Ti2SnC MAX phase (P63/mmc): calculated and measured properties

Lattice constant a. Calculations give 3.162 Å with MS2, 3.113 Å with LDA, 3.117 Å with HSEsol, 3.141 Å with HSE06, 3.176 Å with PBE, 3.193 Å with LAK, 3.134 Å with AM05, 3.197 Å with RPBE, 3.155 Å with r2SCAN+D4, 3.136 Å with PBE0, 3.169 Å with r2SCAN, 3.184 Å with B3LYP, 3.145 Å with r2SCAN+D3 and 3.147 Å with vdW-DF-cx. In the lab it is 3.16 Å (MAX phase).

Lattice constant c. Calculations give 13.85 Å with LAK, 13.81 Å with rVV10, 13.76 Å with PBE0, 13.72 Å with r2SCAN, 14 Å with vdW-DF2, 13.54 Å with HSE06+D3, 13.77 Å with HSE06, 13.79 Å with PBE, 13.63 Å with PBEsol, 13.63 Å with vdW-DF-cx, 13.64 Å with SCAN, 13.71 Å with optB88-vdW, 13.51 Å with LDA and 13.73 Å with MS2. Experiment gives 13.675 Å.

Poisson's ratio. Calculations give 0.224 with optB86b-vdW, 0.222 with PBEsol, 0.219 with AM05, 0.221 with r2SCAN+rVV10, 0.22 with r2SCAN, 0.216 with LAK, 0.218 with HSE06, 0.209 with r2SCAN0, 0.221 with B3LYP, 0.219 with r2SCAN+D3, 0.207 with PBE0, 0.223 with PBE, 0.226 with LDA and 0.22 with RPBE. Experiment gives 0.24.